First-principles data

Within HSE06+D3, Cl2 Cu3 H6 Mg1 O6 (No. 164) is found to have a characteristic Debye temperature Θ of 450 K.
MnPS3 (C2/m) (on the r2SCAN+rVV10 structure) was studied in r2SCAN+rVV10 with independent particles and HSE06's gap, where absorption reaches 1 per μm (remark: by direct transitions alone, 0.12 eV above the indirect gap), where its theoretical Eg^opt equals 3.05 eV. In experiments on it, the optical gap is 3.0 eV (monoclinic).
rocksalt InTe was studied in BLYP, where its atomic volume equals 34.2 Å³ per atom. Experiment gives InTe (Fm-3m) a volume of 29.22 Å³/atom (diffraction).
Within DFT-HSE06, B2 YRh is found to have an atomic volume of 19.8 Å³ per atom. In the lab, it shows a volume of 19.77 Å³/atom (diffraction).
B2 Fe2 O5 (No. 2) was studied in LAK, where its a equals 3.344 Å, its b-axis lattice constant equals 6.116 Å, its length of lattice vector c equals 9.354 Å, its interaxial angle alpha equals 104.01 deg, its unit-cell angle β equals 91.00 deg and its interaxial angle gamma equals 91.68 deg. Experiment gives B2 Fe2 O5 (P-1) a = 3.239, b = 6.168, c = 9.387 Å (single crystal, single-crystal X-ray diffraction, on the paper's own axes).
alpha-Li2O was studied in optB88-vdW, where its elastic stiffness c33 equals 208 GPa, its elastic stiffness c44 equals 60.5 GPa and its elastic stiffness c66 equals 60.5 GPa. Experiment gives Li2O (Fm-3m) a C44 of 59 GPa (300 K, inelastic neutron scattering).
YAB (YAl3(BO3)4) was studied in vdW-DF3-opt2, where its shear modulus (isotropic average) equals 82.1 GPa, its isotropic Young's modulus equals 216 GPa, its polycrystalline Poisson's ratio ν equals 0.316, its elastic stiffness c11 equals 391 GPa, its elastic stiffness c12 equals 206 GPa and its elastic stiffness c13 equals 95.6 GPa. In the lab, YAl3(BO3)4 (R32) shows a C11 of 404.7 GPa (295 K, ultrasonic pulse-echo), a C12 of 211.4 GPa (295 K, ultrasonic pulse-echo) and a C13 of 97.5 GPa (295 K, ultrasonic pulse-echo).
Ce1 Cu2 Si2 (No. 139) was studied in OFR2, where its atomic volume equals 15.9 Å³ per atom. Experiment gives it a volume of 16.59 Å³/atom (198 K, diffraction).
As1 In1 was studied in r2SCAN+D4, where its bulk modulus K equals 59 GPa. Measurements on it find a bulk modulus of 61 GPa.
Cl1 Na1 (single point on the r2SCAN geometry) was studied in DFT-HSE06 (remark: on the structure from r²SCAN, of the electrons alone, at long wavelengths), where its refractive index (RI) equals 1.55 and its refractive index anisotropy (Δn) equals 0.000. In the lab, it shows a refractive index of 1.5443 (visible light).
Within PBE0, Ba2 O15 P5 Rb1 (No. 7) (single point on the r2SCAN geometry) is found to have a theoretical Eg^dir of 7.94 eV.
CsCdInTe3 (C2/c) was studied in DFT (LDA) (remark: it relaxed far from the starting structure), where its E_f equals -0.60 eV/atom.
clinopyroxene LiCrGe2O6 (No. 14) was studied in rev-vdW-DF2, where its theoretical Eg equals 1.80 eV.
Within HISS, cubic CsPbCl3 (No. 221) (lattice parameters and atomic positions from r2SCAN+rVV10) is found to have a theoretical Eg^dir of 2.91 eV.
Within optB88-vdW, γ'-MoC (No. 194) is found to have a shear modulus (isotropic average) of 133 GPa, an isotropic Young's modulus of 352 GPa, a polycrystalline Poisson's ratio ν of 0.323, an elastic stiffness c11 of 506 GPa, an elastic stiffness c12 of 157 GPa and an elastic stiffness c13 of 305 GPa. In experiments on MoC (hexagonal), the Poisson's ratio is 0.204.
Within DFT-PBE, Ba1 F4 Ni1 (No. 36) is found to have an E_f of -2.81 eV/atom.
Within evGW0, tetragonal TlInTe2 (lattice parameters and atomic positions from r2SCAN+rVV10) is found to have a theoretical Eg^dir of 1.47 eV.
Cl2 Cr1 (No. 58) was studied in SCAN, where its local spin moment on Cr equals 3.38 Bohr magnetons. In the lab, Cl2 Cr1 (Pnnm) shows an ordered moment of 3.68 μB (for Cr, 4.2 K).
Within r2SCAN0, PbFeO(BO3) (Pnma) is found to have a theoretical Eg of 4.81 eV.
Within BLYP, gamma-CuTi-type TiAg is found to have an atomic volume of 18.4 Å³ per atom. As measured, TiAg (P4/mmm) has a volume of 17.17 Å³/atom (diffraction).
Within HSE06+D3, rhombohedral B4C (No. 166) is found to have a shear modulus (isotropic average) of 191 GPa, an isotropic Young's modulus of 456 GPa, a polycrystalline Poisson's ratio ν of 0.190, an elastic stiffness c11 of 540 GPa, an elastic stiffness c12 of 126 GPa and an elastic stiffness c13 of 77.2 GPa. As measured, it has a shear modulus of 185 GPa (rhombohedral), a Young's modulus of 448 GPa (ceramic, hot pressed) and a Poisson's ratio of 0.164 (polycrystal, from ultrasonic wave speeds).
Mo2 N1 (No. 141) was studied in PBE0, where its atomic volume equals 11.7 Å³ per atom. When it is measured, the volume is 11.76 Å³/atom (diffraction).
Within PBE0, CsCl-type TmCd (No. 221) is found to have a shear modulus (isotropic average) of 35.5 GPa, an isotropic Young's modulus of 90.0 GPa, a polycrystalline Poisson's ratio ν of 0.267, an elastic stiffness c11 of 88.4 GPa, an elastic stiffness c12 of 52.5 GPa and an elastic stiffness c13 of 52.5 GPa.
Te3 Tl2 (No. 9) was studied in revPBE, where its E_f equals -0.20 eV/atom. In experiments on Te3 Tl2 (C2/c), the formation enthalpy is -90.2 kJ/mol (at 298 K, by electromotive force measurements).
Within DFT-PBEsol, O4 W1 Zn1 (No. 13) is found to have an a of 4.667 Å, a b-axis lattice constant of 5.716 Å, a length of lattice vector c of 4.911 Å and a unit-cell angle β of 90.60 deg. As measured, it has a = 4.693, b = 5.721, c = 4.928 Å (diffraction, on the paper's own axes).
Within r2SCAN+rVV10, α-Sm is found to have a sound velocity, longitudinal of 2.94 km s⁻¹, a S-wave velocity VS of 1.74 km s⁻¹ and a characteristic Debye temperature Θ of 177 K. In experiments on it, the longitudinal speed of sound is 2.89 km/s, the transverse speed of sound is 1.64 km/s and the Debye temperature is 166 K (rhombohedral, mean value).
B1 Br3 O7 Pb7 (No. 15) was studied in BLYP (remark: it relaxed far from the starting structure), where its E_f equals -1.41 eV/atom.
Within HISS, spinel HgIn2S4 (single point on the r2SCAN geometry) is found to have a theoretical Eg of 1.94 eV. In experiments on it, the band gap is 2.0 eV (spinel, 300 K, direct, optical).
Within B3LYP, cubic ZnS is found to have a shear modulus (isotropic average) of 35.1 GPa, an isotropic Young's modulus of 89.8 GPa, a polycrystalline Poisson's ratio ν of 0.280, an elastic stiffness c11 of 97.6 GPa, an elastic stiffness c12 of 53.3 GPa and an elastic stiffness c13 of 53.3 GPa. In experiments on ZnS (F-43m), the shear modulus is 31.2 GPa (β), the Young's modulus is 74.5 GPa (zinc blende), the Poisson's ratio is 0.31 (cubic, polycrystal, 293 K), the C11 is 104.62 GPa (cubic, single crystal, 298 K, constant E) and the C12 is 64.8 GPa (cubic (-43m), single crystal).
Within DFT (LDA), MnSiO3 clinopyroxene is found to have an elastic stiffness c33 of 231 GPa, an elastic stiffness c44 of 46.2 GPa and an elastic stiffness c66 of 33.7 GPa.
hP12-WB2 (No. 194) was studied in BEEF-vdW, where its a equals 3.016 Å and its length of lattice vector c equals 14.070 Å. Measurements on it find a = 2.985, c = 13.878 Å (W2B5 type, arc-melted, X-ray powder diffraction).
Within PBE+D3, beta-Bi2Mo2O9 (remark: D3 may have made this false) is found to have a highest Γ-point phonon frequency including LO-TO splitting of 901 cm⁻¹.